Computed values

Zn₂HgSeTe₂ (space group P3m1) by HSE03 -> theoretical Eg (direct) 0.326 eV
NaYIn2Cl6 (space group R3) by HSE06 -> theoretical Eg (direct) 4.654 eV
PNO (space group I2₁2₁2₁) by HSE06 -> theoretical Eg (direct) 7.263 eV
Zn2SnSiN4 (space group I-4), +2% biaxial strain in the (001) plane by TM -> theoretical Eg (direct) 1.552 eV
RbSnAlF6 (space group P1) by DD-r2SCANH -> theoretical Eg (direct) 8.531 eV
γ-Ge₃N₄ by HSE06 -> theoretical Eg (direct) 3.534 eV
Cd₂MgS₂Te (space group P3m1), at 6 GPa by evGW@r2SCAN -> theoretical Eg (direct) 1.411 eV
HfPbO₃ (space group R3m) by r²SCAN -> theoretical Eg (direct) 3.489 eV; vs measured: HfPbO3 (perovskite, Pbam): band gap 3.4 eV (optical measurement)